| crystal | space group | system | theory | result | measured |
|---|---|---|---|---|---|
| CdLiCsSe2 | I-4m2, no. 119 | - | RS-DDH | calculated minimum direct band gap 2.920 eV | - |
| ordered Na0.5Li0.5AuF4 | C2/m, no. 12 | +1.2% (001) biaxial strain | PBE0 | calculated minimum direct band gap 5.356 eV; strain-induced change in total energy 0.829 meV atom⁻¹; average in-plane stress (tensile positive) 0.728 GPa | - |
| NaAl2S3I | Cm | - | RS-DDH | calculated minimum direct band gap 4.371 eV | - |
| In2Ga3AlP6 | Pmm2 | - | HSE06 | calculated minimum direct band gap 2.094 eV | - |
| cubic BN | - | ε_[001] = +3.6%, uniaxial | GLLB-SC | calculated minimum direct band gap 10.93 eV | BN (hexagonal layered, P63/mmc): smallest direct gap = 6.36 eV (film, 300 K, photocurrent excitation spectroscopy) |
| MoY6O12 | R-3, no. 148 | ε_[11-20] = +3%, uniaxial | HSEsol | calculated minimum direct band gap 3.678 eV | - |
| Zr2PbBaO6 | Imm2, no. 44 | - | HSE06 | calculated minimum direct band gap 5.091 eV | - |
| AlB2P2As | I-4m2, no. 119 | +3% (100) biaxial strain | revM11 | calculated minimum direct band gap 6.137 eV | - |
| ScYO3 | Imma, no. 74 | at 15 GPa | r2SCAN | calculated minimum direct band gap 4.480 eV | - |
| In2AlLaO6 | R-3, no. 148 | - | LDA | calculated minimum direct band gap 2.730 eV | - |
| CdLiKS2 | P3m1, no. 156 | - | HSE06 | calculated minimum direct band gap 2.563 eV | - |
| ordered Ga0.5Al0.5BN2 | Pm, no. 6 | -1.5% (010) biaxial strain | HSE06 | calculated minimum direct band gap 5.726 eV; strain-induced change in total energy 8.451 meV atom⁻¹; average in-plane stress (tensile positive) -11.07 GPa | - |
| Bi4SnS7 | P-3m1, no. 164 | uniaxially strained by +2.4% along [11-20], zero transverse strain | rVV10 | calculated minimum direct band gap 0.495 eV | - |
| ordered MgZn0.5Cd0.5SnO4 | Imm2, no. 44 | - | PBE0 | calculated minimum direct band gap 4.203 eV; Hill-averaged shear modulus G_H 62.66 GPa; Young's modulus E in the Hill approximation 164.6 GPa; Poisson's ratio (Hill) 0.314; longitudinal sound velocity v_l (polycrystalline) 6.301 km/s; polycrystalline transverse sound velocity 3.284 km/s | - |
| LiCs2Sb | F-43m, no. 216 | - | GW (G0W0 from HSE06) | calculated minimum direct band gap 1.889 eV | - |
| KRbS5 | Cm, no. 8 | - | HISS | calculated minimum direct band gap 3.074 eV | - |